First-principles data

[PBEsol] Lu2 Nb1 Se8 Ta1 in C2, #5: volume = 23 Å³ per atom
[HSE06] O2 Pb1 in C2/m, #12, pressurized to 12 GPa: volume = 12 Å³ per atom [lab value: O2 Pb1 (P42/mnm) at ambient pressure: volume 13.88 Å³/atom (diffraction)]
[PBEsol] InGa3P3Sb in P3m1: volume = 23 Å³ per atom
[r2SCAN] GaAu2Cu9 in P-3m1: volume = 13 Å³ per atom
[r2SCAN] rutile VO2 in P42/mnm, #136, +0.75% equibiaxial strain in (110): volume = 10 Å³ per atom [lab value: unstrained VO2 (P42/mnm): volume 9.77 Å³/atom (diffraction)]
[r2SCAN] Al2 Ca1 S4 in I422, #97: volume = 22 Å³ per atom
[r2SCAN+D3(BJ)] 1T-HfSe2 in P-3m1, at 2 GPa: volume = 24 Å³ per atom
[mBEEF] Ge1 La1 P1 Ru2 in I4mm, #107: volume = 17 Å³ per atom
[r2SCAN+rVV10] Mn1 Te4 Ti1 in P-3m1, #164, pressurized to 1 GPa: volume = 26 Å³ per atom
[PET-OMAD-S (machine-learned potential)] Bi1 Ga1 O3 in Pcca, #54: volume = 14 Å³ per atom
[PBEsol] Ge3 Hg4 Si1 Te4 in P3m1, #156: volume = 25 Å³ per atom
[PET-MAD-S 1.6 (machine-learned potential)] Ag1 Au1 Bi6 Sn4 in P1, #1: volume = 38 Å³ per atom
[vdW-DF3-opt2] La2 O7 Ti2 in C2/m, #12: volume = 16 Å³ per atom [lab value: La2 O7 Ti2 (P21): volume 12.65 Å³/atom (diffraction)]
[PBEsol] Rb2YScS4 in P2/m: volume = 25 Å³ per atom
[PBEsol] Ba1 Mg4 Pb2 Si1 in P4/mmm, #123: volume = 27 Å³ per atom
[r2SCAN] Ca1 Ga1 Hf1 in P4/nmm, #129: volume = 25 Å³ per atom
[HSE06] Cu1 La1 Si1 in P63/mmc, #194, -4.5% strain applied along the [11-20] axis: volume = 21 Å³ per atom [lab value: unstrained Cu1 La1 Si1 (P63/mmc): volume 21.41 Å³/atom (diffraction)]
[MACE-MPA-0 (machine-learned potential)] Mg2 Pb1 Sn1 Te4 in Pmm2, #25: volume = 31 Å³ per atom
[optB86b-vdW] MoSi2-type Ti2Pd in I4/mmm, #139: volume = 16 Å³ per atom [lab value: volume 16.00 Å³/atom (diffraction)]
[HSE06] TaCo2Al in Fm-3m, -1.5% biaxial strain in the (001) plane: volume = 13 Å³ per atom
[PBEsol] ordered CdS0.625Te0.375 in P3m1, #156: volume = 28 Å³ per atom
[PET-OMat-S (machine-learned potential)] K3HCl2 in P-3m1, +1.5% uniaxial strain along [11-20]: volume = 30 Å³ per atom
[r2SCAN+SOC] theta-TaN in P-6m2, -0.75% biaxial strain in the (10-10) plane: volume = 11 Å³ per atom [lab value: unstrained TaN (P-6m2): volume 10.78 Å³/atom (diffraction)]
[PBEsol] GaAlBP3 in Imm2: volume = 17 Å³ per atom
[PET-OMAD-S (machine-learned potential)] La1 Mg1 N1 O1 in P4/mmm, #123: volume = 15 Å³ per atom
[PET-OMat-S (machine-learned potential)] Co4 Mn3 Sn1 in I4/mmm, #139: volume = 12 Å³ per atom
[SCAN+rVV10] Au1 Cs2 I1 in Fm-3m, #225: volume = 43 Å³ per atom
[TM] La4 O1 in Pm-3m, #221, -2.4% equibiaxial strain in (110): volume = 27 Å³ per atom
[OFR2] ordered Ta0.5Nb0.5Al2 in F-43m, #216: volume = 15 Å³ per atom
[r2SCAN+SOC] H3 Mo1 W2 in Cmcm, #63: volume = 9 Å³ per atom
[LC-ωPBE] Be1 P2 Sb2 Si2 Zn1 in C2, #5: volume = 21 Å³ per atom
[PET-OMAD-S (machine-learned potential)] Cr3Si-type Ti3Pt, -2% equibiaxial strain in (111): volume = 15 Å³ per atom [lab value: unstrained Ti3Pt (Pm-3n): volume 15.91 Å³/atom (diffraction)]